Simulation summary

Calculations on Nb7Si2N10 (P63/mmc) with DFT-r2SCAN (remark: the magnetic order is undecided) yield a highest magnetic moment on any atom of 0.09 μB, a μ0M of 0.03 T and an unsigned degree of spin polarisation at EF of 31 %. With DFT-r2SCAN, we obtain for the (001) surface of BaCu3AuTe2 (P21/m) a surface energy per unit area of 0.49 J/m2. Calculations on ZnFe2 (Immm) with DFT-r2SCAN yield a net magnetization of 1.72 μ_B/atom. Calculations on the (0 0 1) surface of Bi3LiS5 (C2/m) with r2SCAN+rVV10 yield a surface energy per unit area of 0.48 J/m2. Calculations on barium zirconium oxide (Pm-3m) with r2SCANh (remark: without LO-TO splitting) yield a highest phonon wavenumber at q = 0 (without LO–TO splitting) of 811 cm^-1. In experiments on BaZrO3 (cubic perovskite, Pm-3m), the highest zone-centre phonon is 520 cm⁻¹ (ceramic, IR spectroscopy). Calculations on RhAuPtCaO6 (P2/m) with DFT-HSE06 yield a computed band gap of 0.81 eV. Calculations on NbTi3N4 (I4/mmm) with linear response in PBEsol yield an electron-phonon coupling constant λ of 0.96. With DFT-PBEsol, we obtain for AlZn2Hf (P4/mmm) an incompressibility of 116 GPa. Calculations on hafnium diphosphate (P-1) with DFT-r2SCAN (remark: without LO-TO splitting) yield a highest phonon wavenumber at q = 0 (without LO–TO splitting) of 1291 cm^-1. Calculations on LiTiOF3 (Pc) (gap: HSE06, wavelength: 546, thickness: 500) with r2SCAN with independent particles and HSE06's gap yield a spread of the absorption onset energy E_onset between polarisations of 0.80 eV, an abs. coeff. (546 nm) of 0.00 per μm, a photovoltaic efficiency limit for an absorber thickness of 500 nm of 0.0 %, an electronic contribution to the relative permittivity at the independent-particle level of 3.12 and an Abbe number Vd of 27.8. With DFT-r2SCAN, we obtain for TaLi6Se4Br3 (R3) an atomic volume of 25.1 Å^3/atom. With Boltzmann equation in r2SCAN+rVV10, we obtain for ReVS4 (Pmma) (temperature: 300) a mean phonon thermal conductivity κph at 300 K calculated using r2SCAN with van der Waals corrections of 46.7 W m⁻¹ K⁻¹, a lowest principal lattice thermal conductivity at 300 K from the phonon Boltzmann equation with r2SCAN force constants of 3.13 W m⁻¹ K⁻¹, a lattice thermal conductivity anisotropy ratio κ_max/κ_min at 300 K (BTE, r2SCAN) of 25.95, an average frequency-normalised phonon linewidth at 300 K (Boltzmann transport, r2SCAN) of 0.25 % and a wave-like tunneling fraction of the lattice thermal conductivity at 300 K from the Boltzmann transport equation with r2SCAN of 0.19 %.